DFT results

orthorhombic Li$_4$TiO$_4$ [Cmcm, orthorhombic], uniaxial [001] strain of -0.5% by PBE => cell parameter a 7.976 Å, unit-cell edge length b 7.460 Å, unit-cell edge length c 6.141 Å, density 2.538 g/cm3, avg. NN distance r$_{NN}$ 1.894 Å, smallest first-neighbour distance of titanium 1.837 Å
orthorhombic GeTe, -1% biaxial strain parallel to (001) by r²SCAN+rVV10 => cell parameter a 11.89 Å, unit-cell edge length b 4.143 Å, unit-cell edge length c 4.291 Å, density 6.292 g/cm3, avg. NN distance r$_{NN}$ 2.837 Å, smallest first-neighbour distance of tellurium 2.837 Å; vs expt.: unstrained GeTe (rhombohedral, low-temperature, R3m): density = 6.29 g/cm³ (x-ray density)
LiNbO3-type ZnTiO3 [R3c], +0.5% uniaxial strain along [1-100] by PBE => cell parameter a 5.157 Å, unit-cell edge length c 13.93 Å, density 5.027 g/cm3, avg. NN distance r$_{NN}$ 1.902 Å, smallest first-neighbour distance of titanium 1.865 Å, maximum distance from Ti to its first-shell neighbors 1.872 Å; vs expt.: unstrained ZnTiO3 (R3c): a = 5.095, c = 13.718 Å (powder X-ray diffraction); unstrained ZnTiO3 (R-3): density = 5.12 g/cm³ (298 K)
ScNbSe4 [P-6m2] by PBE+D3(BJ) => cell parameter a 3.461 Å, unit-cell edge length c 12.87 Å, density 5.646 g/cm3, avg. NN distance r$_{NN}$ 2.647 Å
orthorhombic HfTi$_2$VS$_8$ [Pmmm, orthorhombic] by PBE => cell parameter a 3.463 Å, unit-cell edge length b 8.363 Å, unit-cell edge length c 8.407 Å, density 3.967 g/cm3, avg. NN distance r$_{NN}$ 2.397 Å, smallest first-neighbour distance of titanium 2.364 Å
monoclinic GaPN$_2$O [Cm, monoclinic], +1.5% biaxial strain parallel to (001) by PBEsol => cell parameter a 5.423 Å, unit-cell edge length b 8.925 Å, unit-cell edge length c 5.016 Å, density 3.960 g/cm3, avg. NN distance r$_{NN}$ 1.660 Å, smallest first-neighbour distance of phosphorus 1.569 Å
trigonal TaWMo$_2$Se$_8$ [P3m1, trigonal], -2% biaxial strain parallel to (0001) by PBE+D3(BJ) => cell parameter a 3.251 Å, unit-cell edge length c 25.58 Å, density 8.429 g/cm3, avg. NN distance r$_{NN}$ 2.534 Å, smallest first-neighbour distance of molybdenum 2.522 Å, maximum distance from Mo to its first-shell neighbors 2.523 Å
rhombohedral ScInO$_3$ [R3c, rhombohedral], P = 6 GPa by PBEsol => cell parameter a 5.366 Å, unit-cell edge length c 14.20 Å, density 5.844 g/cm3, avg. NN distance r$_{NN}$ 2.053 Å, smallest first-neighbour distance of scandium 2.039 Å, maximum distance from Sc to its first-shell neighbors 2.169 Å
tetragonal Hf$_2$AgCd [P4mm, tetragonal] by PBE => cell parameter a 3.200 Å, unit-cell edge length c 8.159 Å, density 11.47 g/cm3, avg. NN distance r$_{NN}$ 2.988 Å, smallest first-neighbour distance of silver 2.942 Å, maximum distance from Ag to its first-shell neighbors 3.200 Å
tetragonal CoNi [P4/nmm, tetragonal] by PBEsol => cell parameter a 2.443 Å, unit-cell edge length c 13.88 Å, density 9.429 g/cm3, avg. NN distance r$_{NN}$ 2.442 Å, shortest interatomic distance involving Ni 2.443 Å
tetragonal Ti$_2$CO$_2$ [I$\bar{4}$m2, tetragonal] by PBE+D3(BJ) => cell parameter a 3.274 Å, unit-cell edge length c 11.71 Å, density 3.697 g/cm3, avg. NN distance r$_{NN}$ 1.880 Å
trigonal LiFeS$_2$ [P$\bar{3}$m1, trigonal] by LDA => cell parameter a 3.338 Å, unit-cell edge length c 5.504 Å, density 3.969 g/cm3, avg. NN distance r$_{NN}$ 2.310 Å
GeSnO4 [C2] by PBEsol => cell parameter a 9.142 Å, unit-cell edge length b 5.310 Å, unit-cell edge length c 9.191 Å, density 3.802 g/cm3, avg. NN distance r$_{NN}$ 1.841 Å, interaxial angle β in the conventional cell 91.43 °
rhombohedral V$_2$CoNiSi$_2$ [R3m, rhombohedral] by PBEsol => cell parameter a 3.811 Å, unit-cell edge length c 18.67 Å, density 5.849 g/cm3, avg. NN distance r$_{NN}$ 2.317 Å
orthorhombic FeNiB$_2$ [Amm2, orthorhombic] by PBE => cell parameter a 2.995 Å, unit-cell edge length b 2.914 Å, unit-cell edge length c 7.348 Å, density 7.052 g/cm3, avg. NN distance r$_{NN}$ 1.963 Å, smallest first-neighbour distance of iron 2.116 Å
Sn2Si3CGe4 [R3m] by PBE => cell parameter a 3.965 Å, unit-cell edge length c 49.11 Å, density 4.651 g/cm3, avg. NN distance r$_{NN}$ 2.371 Å, smallest first-neighbour distance of carbon 2.208 Å, maximum distance from C to its first-shell neighbors 2.375 Å
monoclinic GaAsP$_2$Se$_6$ [P2$_1$, monoclinic], -1% biaxial strain parallel to (100) by PBEsol => cell parameter a 6.624 Å, unit-cell edge length b 7.350 Å, unit-cell edge length c 9.598 Å, density 4.838 g/cm3, avg. NN distance r$_{NN}$ 2.298 Å, smallest first-neighbour distance of selenium 2.152 Å
tetragonal ScZnTlC$_2$ [P$\bar{4}$m2, tetragonal] by PBE => cell parameter a 3.921 Å, unit-cell edge length c 5.561 Å, density 6.579 g/cm3, avg. NN distance r$_{NN}$ 2.298 Å
monoclinic ScInSi$_2$O$_7$ [C2, monoclinic], +1% biaxial strain parallel to (001) by PBEsol => cell parameter a 6.636 Å, unit-cell edge length b 8.668 Å, unit-cell edge length c 4.673 Å, density 4.159 g/cm3, avg. NN distance r$_{NN}$ 1.723 Å, smallest first-neighbour distance of scandium 2.090 Å
6H-SiC [P63mc], +1.5% biaxial strain in the (0001) plane by PBE => cell parameter a 3.141 Å, unit-cell edge length c 15.14 Å, density 3.087 g/cm3, avg. NN distance r$_{NN}$ 1.903 Å, smallest first-neighbour distance of silicon 1.901 Å, maximum distance from Si to its first-shell neighbors 1.918 Å; vs expt.: unstrained SiC (6H, P63mc): a = 3.08, c = 15.1 Å (300 K); unstrained SiC (α (6H), P63mc): density = 3.2 g/cm³
tetragonal NaBiTi$_2$O$_6$ [P4mm, tetragonal], P = 8 GPa by LDA => cell parameter a 5.329 Å, unit-cell edge length c 3.890 Å, density 6.368 g/cm3, avg. NN distance r$_{NN}$ 1.948 Å, smallest first-neighbour distance of oxygen 1.775 Å, maximum distance from O to its first-shell neighbors 1.906 Å; vs expt.: Na0.5Bi0.5TiO3 (alloy, rhombohedral perovskite, R3c) at ambient pressure: density = 6.01 g/cm³ (ceramic, X-ray density, powder XRD Rietveld)
hexagonal TaMo$_3$S$_8$ [P$\bar{6}$m2, hexagonal], uniaxial [0001] strain of +4.5% by r²SCAN+D3(BJ) => cell parameter a 3.206 Å, unit-cell edge length c 25.69 Å, density 5.268 g/cm3, avg. NN distance r$_{NN}$ 2.419 Å, smallest first-neighbour distance of sulfur 2.411 Å, maximum distance from S to its first-shell neighbors 2.441 Å
tetragonal Fe$_3$PtNi$_4$ [P4/mmm, tetragonal], uniaxial [001] strain of -0.5% by PBEsol => cell parameter a 5.070 Å, unit-cell edge length c 3.549 Å, density 10.87 g/cm3, avg. NN distance r$_{NN}$ 2.503 Å, smallest first-neighbour distance of platinum 2.535 Å, maximum distance from Pt to its first-shell neighbors 2.547 Å
Ti2CuAl [Cmmm], at 2 GPa by r²SCAN => cell parameter a 5.370 Å, unit-cell edge length b 7.688 Å, unit-cell edge length c 2.877 Å, density 5.207 g/cm3, avg. NN distance r$_{NN}$ 2.685 Å, smallest first-neighbour distance of copper 2.685 Å